Benchmark for sulvanite-type Cu3NbS4

Volume: calculated: AM05 20.21 Å³/atom; MACE-MPA-0+D3(BJ) (machine-learned potential) 19.93 Å³/atom; PBE0 21.5 Å³/atom; r2SCANh 20.78 Å³/atom; PBEsol 19.95 Å³/atom; vdW-DF 22.41 Å³/atom; the RPA on the volume (on PBEsol's orbitals) 20.64 Å³/atom; r²SCAN 20.63 Å³/atom; LAK 21.89 Å³/atom; MACE-MPA-0 (machine-learned potential) 21.36 Å³/atom; PBE 21.29 Å³/atom; LDA 19.14 Å³/atom; HSE06 21.55 Å³/atom; r2SCAN+rVV10 20.13 Å³/atom | lab: 20.80 Å³/atom (294 K, diffraction)
Lattice constant a: calculated: AM05 5.448 Å; LDA 5.349 Å; vdW-DF2 5.696 Å; vdW-DF3-opt2 5.457 Å; LAK 5.595 Å; HSE06 5.565 Å; r2SCAN-L 5.503 Å; PBE 5.541 Å; r2SCAN+D3 5.43 Å; PBE0 5.561 Å; B3LYP 5.683 Å; HSE06+D3 5.411 Å; r²SCAN 5.484 Å; PBEsol 5.424 Å | lab: 5.501 Å (powder XRD)
Highest zone-center phonon (calculated without LO-TO splitting): calculated: r²SCAN 432.9 cm⁻¹; AM05+U 440.4 cm⁻¹; PBEsol 432.9 cm⁻¹; MACE-MPA-0 (machine-learned potential) 408.1 cm⁻¹; PET-OMAD-S (machine-learned potential) 422.3 cm⁻¹; LDA 441.6 cm⁻¹ | lab: 440 cm⁻¹ (infrared reflectivity)
Lattice thermal conductivity at 300 K: calculated: r²SCAN 4.3 W/(m K); Slack's formula on r2SCAN+rVV10's elastic constants 5.5 W/(m K); PBEsol 5.483 W/(m K); PET-OMat-S+D3(BJ) (machine-learned potential) 6.606 W/(m K); Boltzmann equation in PBEsol 5.3 W/(m K); Boltzmann equation in the hybrid HSE06, by the Boltzmann equation in HSE06 3.9 W/(m K); Boltzmann equation in PET-OMAD (on a structure that the potential relaxed and DFT didn't), by the Boltzmann equation in a learned potential 4.57 W/(m K); Boltzmann equation in r2SCAN 4.24 W/(m K) | lab: 2.71 W/(m K) (thermal conductivity, polycrystal, 323 K, laser flash)